Computed values

corundum-type Ga2O3, ε_biax = +1.6% in the (0001) plane by GGA-PBEsol -> CBM effective mass 0.21 m₀; vs measured: Ga2O3 (alpha (corundum, rhombohedral), R-3c): electron mass 0.297 m_e (film, in the basal plane, infrared ellipsometry)
Bi5Sb3Se12 (space group Pm) by PBE+D3(BJ) -> CBM effective mass 0.22 m₀
Ga3P2N (space group Cmc21) by GLLB-SC -> CBM effective mass 0.37 m₀
antifluorite K2Se, +3% biaxial strain in (001), no Poisson relaxation by PBEsol+SOC -> CBM effective mass 0.32 m₀
Zn3Mg2O5 (space group Imm2), ε_biax = -0.5% in the (001) plane by DFT-LDA -> CBM effective mass 0.25 m₀
MgGeO2 (space group C2/m), 5 GPa by rev-vdW-DF2 (remark: doubtful: the k-points may have missed a band edge, or a crossing of bands) -> CBM effective mass 0.54 m₀
Sb2Ti2O7 (space group Fd-3m) by GGA-PBEsol -> CBM effective mass 0.68 m₀
SnSi5Ge6 (space group C2), +3% uniaxial strain along [010] by GGA-PBEsol (remark: doubtful: the gap is so narrow that the bands may be inverted) -> CBM effective mass 0.26 m₀
Pb3ZnO4 (space group P4mm), +1% [100] uniaxial strain, lateral dimensions fixed by revPBE+D3(BJ) -> CBM effective mass 0.38 m₀
InAg3S2 (space group Ibam) by GGA-PBEsol (remark: doubtful) -> CBM effective mass 0.26 m₀
HfZr3O8 (space group Amm2), +1% uniaxial strain along [100] by GGA-PBE -> CBM effective mass 0.83 m₀
Nb2KRbO6 (space group P4/mmm), -1.6% [001] uniaxial strain by TPSS -> CBM effective mass 0.39 m₀
Sn2GaLiO6 (space group R3) by revPBE+D3(BJ) -> CBM effective mass 0.25 m₀
InSc2N3 (space group P-3m1), [0001], [1-100] shear strain component = +3.6% by GGA-PBEsol -> CBM effective mass 0.34 m₀
spinel Al2CdO4, -0.8% [001] uniaxial strain by GLLB-SC -> CBM effective mass 0.37 m₀
Zr3Si3N8 (space group R3) by revPBE -> CBM effective mass 0.97 m₀
calcite-type ScBO3 by vdW-DF-cx -> CBM effective mass 1.51 m₀
SnHfZn2O6 (space group R3) by GGA-PBEsol -> CBM effective mass 0.29 m₀
Hf2PbBaO6 (space group Pmm2) by GGA-PBEsol -> CBM effective mass 0.95 m₀
Al2PAs (space group R3m) by GGA-PBEsol -> CBM effective mass 0.32 m₀
RbCsF2 (space group P4/mmm) by GGA-PBE -> CBM effective mass 0.46 m₀
Ga2PAs (space group Pmn21), ε_biax = -2% in the (001) plane by GGA-PBEsol (remark: doubtful: the k-points may have missed a band edge, or a crossing of bands) -> CBM effective mass 0.07 m₀
α-MgH2 (space group P42/mnm) by GGA-PBEsol -> CBM effective mass 0.48 m₀
LaYLu2O6 (space group P-3m1) by DFT-LDA -> CBM effective mass 0.43 m₀
ScIn3N4 (space group Cm) by GGA-PBEsol -> CBM effective mass 0.12 m₀
Al3BAs4 (space group R3m) by DFT-LDA -> CBM effective mass 0.12 m₀
AgLaSeTe (space group P21/c) by WC -> CBM effective mass 0.25 m₀
Sc3B4N7 (space group Cm), 2 GPa by vdW-DF-C09 -> CBM effective mass 0.54 m₀
AlInO3 (space group R32) by GGA-PBEsol -> CBM effective mass 0.25 m₀
InS (space group Pnnm) by GGA-PBE -> CBM effective mass 0.41 m₀; vs measured: electron mass 0.4 m_e (orthorhombic)
Zn3PbTe4 (space group P3m1) by optB88-vdW -> CBM effective mass 0.54 m₀
SrBa3Te4 (space group Pm-3m), +2% [110] uniaxial strain by GGA-PBE -> CBM effective mass 0.36 m₀